Simulation summary

Calculations on Co4Ni3Ga [I4/mmm] (-0.5% biaxial strain in the (001) plane) with PBEsol yield an average DOS within approximately ±0.2 eV of the Fermi level of 1.160 states/eV per atom, a spin polarisation near the Fermi level of -65.03 %, a highest spin moment of any atom of 1.464 μB, a strain energy of 0.454 meV per atom and an average in-plane stress (σxx + σyy)/2 (tensile > 0) of -1.463 GPa.
Calculations on K5AgO2Se [P4/mmm] (-1% [001] uniaxial strain) with r2SCAN yield a calculated band gap Eg of 1.89 eV.
Calculations on Y2ScZn6Al6 [Fmmm] (uniaxially strained by +2.4% along [001], zero transverse strain) with r2SCAN yield an average DOS within approximately ±0.4 eV of the Fermi level of 0.273 states/eV per atom, a strain energy of 5.209 meV per atom and a σ_uniaxial (tensile > 0) of 3.569 GPa.
With MACE-MPA-0+D3(BJ) (machine-learned potential), we obtain for HgV2O6 [Amm2] a lowest zone-center optical phonon frequency (negative if imaginary) of 35.78 cm^-1.
Calculations on ScCo2Ga4 [R-3m] with r2SCAN yield an average DOS within approximately ±0.2 eV of the Fermi level of 0.537 states/eV per atom, a GH of 52.17 GPa, a VRH-averaged elastic modulus E of 138.1 GPa, an elastic stiffness constant C11 of 224.2 GPa, an elastic stiffness constant C12 of 110.9 GPa and an elastic stiffness constant C13 of 79.22 GPa.
With rev-vdW-DF2, we obtain for P4Se2S3 [C2/c] a calculated min. direct gap of 0.739 eV.
With r2SCAN, we obtain for Ti8SiC3 [R-3m] (+2.4% biaxial strain in the (10-10) plane, other dimensions held) an average nearest-neighbour interatomic distance of 2.144 Å, a shortest center-to-vertex distance in the C coordination polyhedron of 2.103 Å and a largest C–ligand distance in the first coordination shell of 2.178 Å.
With PBEsol, we obtain for RuNi3Cu4 [Cmm2] a ΔEf of 0.13 eV per atom.
With PET-OMat-S (machine-learned potential), we obtain for CuCN2 (copper(II) carbodiimide) [P6_3/mmc] (remark: without LO-TO splitting) a top zone-centre optical mode of 1935 cm^-1.
Calculations on C3H9ClSi [P2_1/m] (at 2 GPa) with r2SCAN+D3(BJ) yield a harmonic mean of the directional hole effective masses of 1.580 m₀.
With r2SCAN, we obtain for Sc4SbS2 [Cmcm] ((001) plane strained biaxially by -4.5%) an a-axis length of 3.640 Å, a b-axis lattice constant of 11.59 Å, a lattice constant c of 12.93 Å, a density of 4.454 g/cm^3, an average nearest-neighbour interatomic distance of 2.558 Å and a shortest center-to-vertex distance in the Sb coordination polyhedron of 2.846 Å.
With PBEsol, we obtain for fluorite-type AuIn2 ((110) plane strained biaxially by +1.5%) a mean atomic volume of 23.7 Å³ per atom. Measurements on unstrained AuIn2 (Fm-3m) find a volume of 22.91 Å³/atom (diffraction).